First-principles data

Task: estimate the r²SCAN+U result for YTiSi2O7 (C2) (at 300 K).
Answer: κL 7.1 W/m·K, isotopically pure κph 7.2 W/m·K, lattice contribution to the thermal conductivity with 100 nm grains 4.8 W/m·K, lattice thermal diffusivity αL 3.1 mm²/s, isochoric heat capacity Cv 2.34 MJ/(m³ K) and heat-capacity-weighted anharmonic phonon linewidth as a percentage of frequency 1.6

Q: What does r²SCAN give for cubic Zr3Ni3Sb4 (I-43d) (T/K = 300)?
A: The κL is 3.9 W/m·K, the isotopically pure κph is 4.1 W/m·K, the lattice contribution to the thermal conductivity with 100 nm grains is 2.8 W/m·K, the lattice thermal diffusivity αL is 1.8 mm²/s, the isochoric heat capacity Cv is 2.09 MJ/(m³ K) and the heat-capacity-weighted anharmonic phonon linewidth as a percentage of frequency is 0.75.
When it is measured, the thermal conductivity is 4.588 W/(m K) (300 K).

Q: What does r²SCAN give for orthorhombic In2Ga3P3S3 (Pmm2) (T/K = 300)?
A: The κL is 7.2 W/m·K, the isotopically pure κph is 7.4 W/m·K, the lattice contribution to the thermal conductivity with 100 nm grains is 4.5 W/m·K, the lattice thermal diffusivity αL is 4.5 mm²/s, the isochoric heat capacity Cv is 1.59 MJ/(m³ K) and the heat-capacity-weighted anharmonic phonon linewidth as a percentage of frequency is 1.4.

Task: estimate the r²SCAN result for rhombohedral Sr6CdHf(BO3)6 (R-3) (T/K = 600).
Answer: a-axis phonon thermal conductivity κph 0.98 W/m·K, κ_lat (b axis) 0.98 W/m·K and c-axis phonon thermal conductivity kph 1.2 W/m·K

Q: What does r²SCAN give for Ca2ZnMoO6 (P21/c) (at 600 K)?
A: The a-axis phonon thermal conductivity κph is 2.1 W/m·K, the κ_lat (b axis) is 1.9 W/m·K and the c-axis phonon thermal conductivity kph is 2.2 W/m·K.

Q: What does r²SCAN give for orthorhombic SrMg2MoN4 (Pmn21) (T/K = 600)?
A: The κL is 4.1 W/m·K, the isotopically pure κph is 4.1 W/m·K, the lattice contribution to the thermal conductivity with 100 nm grains is 2.8 W/m·K, the lattice thermal diffusivity αL is 1.6 mm²/s, the isochoric heat capacity Cv is 2.60 MJ/(m³ K) and the heat-capacity-weighted anharmonic phonon linewidth as a percentage of frequency is 2.9.

Q: What does r²SCAN give for orthorhombic ordered BaHf0.75Ti0.25O3 (Amm2) (T/K = 600)?
A: The κL is 3.1 W/m·K, the isotopically pure κph is 3.1 W/m·K, the lattice contribution to the thermal conductivity with 100 nm grains is 2.7 W/m·K, the lattice thermal diffusivity αL is 1.1 mm²/s, the isochoric heat capacity Cv is 2.75 MJ/(m³ K) and the heat-capacity-weighted anharmonic phonon linewidth as a percentage of frequency is 4.6.

Q: What does r²SCAN+U give for MnPdAsO6 (C2/c) (at 600 K)?
A: The a-axis phonon thermal conductivity κph is 8.4 W/m·K, the κ_lat (b axis) is 6.9 W/m·K and the c-axis phonon thermal conductivity kph is 3.5 W/m·K.

Q: What does r²SCAN give for Heusler Fe2TiGe (T/K = 600)?
A: The κL is 22 W/m·K, the isotopically pure κph is 25 W/m·K, the lattice contribution to the thermal conductivity with 100 nm grains is 18 W/m·K, the lattice thermal diffusivity αL is 6.6 mm²/s, the isochoric heat capacity Cv is 3.40 MJ/(m³ K) and the heat-capacity-weighted anharmonic phonon linewidth as a percentage of frequency is 0.40.

Q: What does r²SCAN+rVV10 give for orthorhombic Ba3Se2S (Immm) (T/K = 300)?
A: The a-axis phonon thermal conductivity κph is 5.4 W/m·K, the κ_lat (b axis) is 5.7 W/m·K and the c-axis phonon thermal conductivity kph is 5.0 W/m·K.

Q: What does r²SCAN give for orthorhombic Na3Ca2TaO6 (Fddd) (T/K = 300)?
A: The κL is 4.5 W/m·K, the isotopically pure κph is 4.5 W/m·K, the lattice contribution to the thermal conductivity with 100 nm grains is 3.0 W/m·K, the lattice thermal diffusivity αL is 1.7 mm²/s, the isochoric heat capacity Cv is 2.66 MJ/(m³ K) and the heat-capacity-weighted anharmonic phonon linewidth as a percentage of frequency is 2.1.

Task: estimate the r²SCAN result for orthorhombic MgZn2O3 (Imm2) (T/K = 300).
Answer: κL 34 W/m·K, isotopically pure κph 36 W/m·K, lattice contribution to the thermal conductivity with 100 nm grains 16 W/m·K, lattice thermal diffusivity αL 12 mm²/s, isochoric heat capacity Cv 2.72 MJ/(m³ K) and heat-capacity-weighted anharmonic phonon linewidth as a percentage of frequency 0.97

Task: estimate the r²SCAN result for o-Zr3N4 (T/K = 600).
Answer: κL 2.9 W/m·K, isotopically pure κph 2.9 W/m·K, lattice contribution to the thermal conductivity with 100 nm grains 2.6 W/m·K, lattice thermal diffusivity αL 0.94 mm²/s, isochoric heat capacity Cv 3.08 MJ/(m³ K) and heat-capacity-weighted anharmonic phonon linewidth as a percentage of frequency 5.0

Task: estimate the r²SCAN result for tetragonal ZnGa2GeN4 (I-42m) (T/K = 600).
Answer: a-axis phonon thermal conductivity κph 36 W/m·K, κ_lat (b axis) 36 W/m·K and c-axis phonon thermal conductivity kph 38 W/m·K

Q: What does r²SCAN+rVV10 give for orthorhombic Ba2MgP2 (Ibam) (T/K = 600)?
A: The κL is 1.1 W/m·K, the isotopically pure κph is 1.1 W/m·K, the lattice contribution to the thermal conductivity with 100 nm grains is 0.92 W/m·K, the lattice thermal diffusivity αL is 0.81 mm²/s, the isochoric heat capacity Cv is 1.37 MJ/(m³ K) and the heat-capacity-weighted anharmonic phonon linewidth as a percentage of frequency is 5.6.

Q: What does r²SCAN give for monoclinic Co2MnSe4 (C2/m) (T/K = 600) (remark: metallic, and in good metals electrons carry most of the heat; the lattice part leaves out scattering by electrons, so may be too high)?
A: The a-axis phonon thermal conductivity κph is 1.4 W/m·K, the κ_lat (b axis) is 2.9 W/m·K and the c-axis phonon thermal conductivity kph is 2.1 W/m·K.